DFT results

RbBaSb (rubidium barium antimonide) in F-43m was studied in r2SCAN, where its bulk modulus equals 20 GPa.
CoSnNb2O8 (cobalt tin niobium oxide) in C2/m was studied in r2SCAN+U, where its maximum atomic magnetic moment μ_max equals 2.61 μB, its μ_0M equals 0.00 T and its energetic preference for ferromagnetism over the lowest-lying alternative ordering equals -3 meV per magnetic atom.
Within r2SCAN, AlTi4N5 in R-3m is found to have a mass per unit volume of 5.17 g/cm³, an E_hull (compound itself excluded from the hull) of 60 meV atom⁻¹, an E_coh per atom of 6.45 eV per atom and a D(E_F) of 0.32 per eV per atom.
Within r2SCAN, Cs2TiSnW2O16As2 in Pm is found to have a high-frequency dielectric constant ε_∞ (r2SCAN) of 2.98.
CdSiSe2S in C222_1 was studied in HSE06, where its calculated smallest direct band-gap energy E_g,dir equals 3.25 eV.
YSi3O2 in P-3m1 was studied in r2SCAN, where its modulus of rigidity equals 65 GPa and its Young modulus equals 164 GPa.
Y2Gd2O4TeF2 in P2_1/c was studied in r2SCAN, where its magnetization M equals 0.00 Bohr magnetons per atom.
A (001)-oriented surface of CdZnP4 (cadmium zinc phosphide) in Pc was studied in r2SCAN, where its surface energy equals 0.54 J m-2.
A (010)-oriented surface of Hf5Zr2N2 (hafnium zirconium nitride) in C2/m was studied in r2SCAN, where its WF equals 3.40 eV.
Within r2SCAN, the (01-12) surface of Zn3Ta2N3 in R-3m is found to have a WF of 4.06 eV.
Ga2CdGeN4 in Pmn2_1 (temperature: 300) was studied in r2SCAN+rVV10, where its maximum directional lattice thermal conductivity at room temperature from the Boltzmann transport equation with r2SCAN equals 49.21 W/(m·K), its κ_L (avg., isotopically pure, 300 K, r2SCAN-BTE) equals 47.91 W/(m·K), its four-phonon scattering rate of heat-carrying phonons normalized to their total rate at room temperature (Boltzmann equation, r2SCAN functional) equals 3.5 %, its r2SCAN BTE mean free path Λ_50 at 50% thermal conductivity accumulation at room temperature equals 504.7 nm, its κ_lat along the a axis at room temperature from the phonon Boltzmann equation in r2SCAN equals 46.23 W/(m·K) and its lattice thermal conductivity along the b axis at room temperature (BTE, r2SCAN) equals 39.10 W/(m·K).
indium arsenide in Pa-3 (temperature: 300, grain: 50) was studied in Boltzmann equation in PET-MAD, on a structure that the potential relaxed and DFT didn't, where its direction-averaged κ_L for 50 nm grains at room temperature from the phonon BTE with an MLIP equals 2.63 W/(m·K).
Within HSE06, Au2SbAsTe2 in Cc is found to have a calculated VBM–CBM gap of 0.59 eV.
MgVO3 (magnesium vanadium oxide) in Cmcm was studied in r2SCAN+DMFT at 600 K with no U on the anions, where its DMFT reflectance at 633 nm equals 11 %.
HfNbN (hafnium niobium nitride) in P4/mmm was studied in PBEsol, where its calculated VBM–CBM gap equals 0.00 eV.
Sc3RhO6 (scandium rhodium oxide) in R-3 was studied in r2SCAN, where its mass per unit volume equals 4.77 g/cm³, its E_hull (compound itself excluded from the hull) equals 5 meV atom⁻¹ and its E_coh per atom equals 6.57 eV per atom.
MgBeH4 (magnesium beryllium hydride) in I4_1/amd was studied in HSE06, where its calculated VBM–CBM gap equals 5.07 eV.
Within HSE06, Cu2In2TeS3 in C2 is found to have a calculated smallest direct band-gap energy E_g,dir of 1.07 eV and a calculated fundamental gap including spin–orbit effects of 1.01 eV.
Within HSE06, CaAl2O4 in P21/m is found to have a calculated smallest direct band-gap energy E_g,dir of 6.89 eV.
Within r2SCAN, PdAuAl2 intermetallic in Fm-3m is found to have a mass per unit volume of 9.87 g/cm³, an E_hull (compound itself excluded from the hull) of 83 meV atom⁻¹, an E_coh per atom of 4.27 eV per atom and a D(E_F) of 0.20 per eV per atom.
ReTeS in F-43m (temperature: 600, bands: hse06, carriers: holes, doping: 19) was studied in strained cells' levels (r2SCAN, without spin-orbit coupling), where its hole deformation potential equals 1.8 eV.
Experiment gives CuO (tenorite, C2/c) a refractive index of 2.63 (at 589 nm) and a size of the birefringence of 0.54 (single crystal). CuO in C2/c (gap: own, wavelength: 589, thickness: 30) was studied in r2SCAN+U, where its calculated absorption onset offset E_onset − E_g equals 0.32 eV, its calculated Kane energy E_P of the lowest direct interband transition equals 0.00 eV, its real refractive index (589 nm) equals 4.18 and its birefringence value (Δn) at λ = 589 nm equals 2.278.
In the lab, Bi2SiO5 (monoclinic ferroelectric, Cc) shows a bulk modulus of 69 GPa (300 K, high-pressure synchrotron powder XRD). Within r2SCAN, Bi2SiO5 in Cmc21 is found to have a bulk modulus of 75 GPa.
Within r2SCAN+U with independent particles and r2SCAN+U's gap, where absorption reaches 1 per μm, La5Mo2O12 (lanthanum molybdenum oxide) in C2 (remark: by direct transitions alone, 0.11 eV above the indirect gap) is found to have a photon energy at α = 1 × 10⁴ cm⁻¹ of 1.52 eV.